tetragonal CsAuCl3 perovskite by PBE+D3 → calculated widest gap in the density of states around E_F 1.571 eV, calculated electronic gap between occupied and empty levels 0.468 eV
orthorhombic LaScO3, v_{Sc}^{0}, 40-atom supercell by r2SCAN → calculated widest gap in the density of states around E_F 4.348 eV, calculated electronic gap between occupied and empty levels 0.000 eV; vs lab value: undoped LaScO3 (Pnma): band gap = 6.0 eV (onset of optical conductivity)
LiF (I4/mmm), H_{i}^{0}, (001)-oriented, in-plane biaxial strain of +0.5%, supercell size 32 atoms by r2SCAN (remark: doubtful) → calculated widest gap in the density of states around E_F 3.646 eV; vs lab value: undoped LiF (Fm-3m): band gap = 14.2 eV (bulk)
Mg3SeTe2 (P63mc), In_{Mg} (next to 1 Se and 3 Te), on 1 of 18 sublattice sites by revPBE → calculated widest gap in the density of states around E_F 1.648 eV, calculated electronic gap between occupied and empty levels 0.000 eV
Ga3AlO6 (R3), Zn_{Ga} (site 1 of 3), on 1 of 12 sublattice sites by AM05 → calculated widest gap in the density of states around E_F 3.238 eV, calculated electronic gap between occupied and empty levels 0.000 eV; vs lab value: Al0.5Ga1.5O3 (alloy, monoclinic beta, C2/m): band gap = 5.15 eV (film, XPS energy loss onset)
AlNbO4 (Pnc2), Nb_{Al}^{0}, 48-atom supercell by PBE → calculated widest gap in the density of states around E_F 2.757 eV, calculated electronic gap between occupied and empty levels 0.000 eV
tetragonal GeO2 by r²SCAN0 → calculated widest gap in the density of states around E_F 4.765 eV, calculated electronic gap between occupied and empty levels 4.765 eV; vs lab value: band gap = 4.68 eV (rutile, 10 K, optical absorption)
GaBP2 (P-4m2) by r2SCAN → calculated widest gap in the density of states around E_F 0.689 eV, calculated electronic gap between occupied and empty levels 0.689 eV
α-Ga2O3 by HSE06@PBE → calculated widest gap in the density of states around E_F 4.407 eV, calculated electronic gap between occupied and empty levels 4.407 eV; vs lab value: band gap = 5.1 eV (α, corundum)
Ge3Si4 (Imm2), B substituting for Si (site 6 of 8), 1 in 16 by LDA → calculated widest gap in the density of states around E_F 0.254 eV, calculated electronic gap between occupied and empty levels 0.000 eV
HfSn3O8 (P2/m), N_{O} (site 3 of 4), with 12.5% nitrogen by HSE06@PBE → calculated widest gap in the density of states around E_F 2.154 eV, calculated electronic gap between occupied and empty levels 2.154 eV, total spin magnetic moment of the cell 1 μ_B, highest spin moment of any atom 0.310 μ_B
SrTiO3 (P4mm) by LDA → calculated widest gap in the density of states around E_F 1.852 eV, calculated electronic gap between occupied and empty levels 1.852 eV; vs lab value: SrTiO3 (perovskite): band gap = 3.2 eV (n-type anode, band-gap light photon energy)
Mo4S3Se4Te (Pm), v_{Mo}^{0} (next to 3 S, 2 Se and 1 Te), 24-atom supercell by GFN1-xTB (tight binding) (remark: doubtful: it relaxed to a cell whose proportions differ from the given one's by over 8%) → calculated widest gap in the density of states around E_F 0.317 eV, calculated electronic gap between occupied and empty levels 0.317 eV
MoSSe (Cm), Cr_{Mo} (next to 2 S and 4 Se), on 1 of 8 sublattice sites by HSE03 (remark: doubtful) → calculated widest gap in the density of states around E_F 1.040 eV, calculated electronic gap between occupied and empty levels 1.040 eV; vs lab value: MoSSe (P3m1): band gap = 1.96 eV (film, 1 layer, 13 K, scanning tunnelling spectroscopy)
GaAlB2N4 (P3m1), Al_{B}^{0} (4-fold site), 32-atom supercell by LDA → calculated widest gap in the density of states around E_F 3.370 eV, calculated electronic gap between occupied and empty levels 3.370 eV
HfSn2GeO8 (Imm2), Bi_{Sn} (site 2 of 2), with 16.7% bismuth by PBE → calculated widest gap in the density of states around E_F 0.473 eV, calculated electronic gap between occupied and empty levels 0.000 eV
Si3Ge5 (P-43m), Si_{i}^{0}, 32-atom supercell by GFN1-xTB (tight binding) → calculated widest gap in the density of states around E_F 0.269 eV, calculated electronic gap between occupied and empty levels 0.000 eV
InGaAl4N6 (P3m1) by HSE06 → calculated widest gap in the density of states around E_F 2.418 eV, calculated electronic gap between occupied and empty levels 2.418 eV
Ge2SSe, S_{Ge}^{0} (next to 1 S and 2 Se) in a sheet, 32-atom supercell by PBEsol → calculated widest gap in the density of states around E_F 0.510 eV, calculated electronic gap between occupied and empty levels 0.000 eV
cubic Hf3N4 (I-43d), neutral N vacancy, 28-atom cell by PBEsol → calculated widest gap in the density of states around E_F 0.641 eV, calculated electronic gap between occupied and empty levels 0.000 eV; vs lab value: undoped Hf3N4 (cubic Th3P4 type, I-43d): band gap = 1.8 eV (nearly direct; spectroscopy combined with theory, soft X-ray spectroscopy)
chalcopyrite-type ZnSiP2, v_{Zn}^{0}, 32-atom supercell by BLYP+D3(BJ) → calculated widest gap in the density of states around E_F 1.501 eV, calculated electronic gap between occupied and empty levels 0.000 eV; vs lab value: undoped ZnSiP2 (I-42d): band gap = 2.08 eV (300 K, pseudodirect, reflectance spectra)
3C-SiC (F-43m), C_{i}^{0}, 54-atom supercell by PBEsol (remark: doubtful: the moment doesn't fit the electron count, so bands are partly filled on this k-mesh) → calculated widest gap in the density of states around E_F 1.169 eV, calculated electronic gap between occupied and empty levels 0.000 eV; vs lab value: undoped SiC (cubic 3C zincblende, F-43m): band gap = 2.4 eV
Mg3Zn2O5 (R-3m) by PBEsol → calculated widest gap in the density of states around E_F 2.837 eV, calculated electronic gap between occupied and empty levels 2.837 eV
GeSi4 (Cm), Si_{i}^{0}, 30-atom supercell by GFN1-xTB (tight binding) → calculated widest gap in the density of states around E_F 0.365 eV, calculated electronic gap between occupied and empty levels 0.000 eV; vs lab value: Si0.8Ge0.2 (alloy, amorphous): optical gap = 1.62 eV (film, hydrogenated (a-Si1-xGex:H), glow discharge)
Ge3Si3N8 (Pm), C_{N} (site 1 of 8), with 12.5% carbon by SCAN → calculated widest gap in the density of states around E_F 1.411 eV, calculated electronic gap between occupied and empty levels 0.000 eV
Ga4AlAs5 (Imm2), v_{As}^{0} (next to 1 Al and 3 Ga), 30-atom supercell by vdW-DF-cx → calculated widest gap in the density of states around E_F 0.219 eV, calculated electronic gap between occupied and empty levels 0.000 eV; vs lab value: Al0.2Ga0.8As (alloy, F-43m): band gap = 1.76 eV (film, low temperature, -400 mV bias, photocurrent onset)
CLYC (Cs2LiYCl6), Tl_{Cs}, on 1 of 8 sublattice sites by HSEsol → calculated widest gap in the density of states around E_F 6.271 eV, calculated electronic gap between occupied and empty levels 6.271 eV; vs lab value: undoped Cs2LiYCl6 (Fm-3m): band gap = 7.5 eV (estimate from optical spectroscopy)
Sc3In2AlN6 (P4mm), v_{Sc}^{0} (site 2 of 3), 48-atom supercell by vdW-DF2 (remark: doubtful) → calculated widest gap in the density of states around E_F 0.553 eV
InGa3Se4 (P3m1) by PBE+D3(BJ) → calculated widest gap in the density of states around E_F 0.619 eV, calculated electronic gap between occupied and empty levels 0.619 eV
SrLa2P2Cl2 (Cc), v_{La}^{0} (site 2 of 2), 28-atom supercell by PBEsol → calculated widest gap in the density of states around E_F 0.913 eV, calculated electronic gap between occupied and empty levels 0.000 eV
GeSi2O6 (C2), Sb_{Ge}, on 1 of 4 sublattice sites by PBEsol+D3(BJ) → calculated widest gap in the density of states around E_F 2.439 eV, calculated electronic gap between occupied and empty levels 0.631 eV
LaBiO3 (R3c), Sn_{Bi}, on 1 of 6 sublattice sites by PBE (remark: doubtful) → calculated widest gap in the density of states around E_F 1.319 eV